We ran r2SCAN meta-GGA on Ta2NbW3Mo6 (space group Immm, No. 71) and found that its average volume per atom is 16.2 Å^3/atom. When alpha-PbO2-type germanium oxide is calculated with r2SCAN meta-GGA, the average volume per atom is 9.2 Å^3/atom. Experiment gives GeO2 (P42/mnm) a volume of 9.26 Å³/atom (diffraction). We ran PET-OMat-S (machine-learned potential) on K2MnH6 (space group Fm-3m, No. 225) and found that its average volume per atom is 15.4 Å^3/atom. When corundum-type indium sesquioxide (space group R-3c, No. 167) is calculated with DFT (PBEsol), the average volume per atom is 12.8 Å^3/atom. In experiments on In2O3 (R-3c), the volume is 12.61 Å³/atom (diffraction). We ran rVV10 on Sc2BiSbSe6 (space group Cm, No. 8) and found that its average volume per atom is 26.8 Å^3/atom. We ran MACE-MPA-0 (machine-learned potential) on HfTaV2Ge2 (space group Cmcm, No. 63) and found that its average volume per atom is 15.9 Å^3/atom. When Ta4PtNi (space group P4/mcc, No. 124) is calculated with EAM (force field), the average volume per atom is 16.6 Å^3/atom. When Pb4MgTe3Se2 (space group I4mm, No. 107) is calculated with DFT (PBEsol), the average volume per atom is 30.4 Å^3/atom.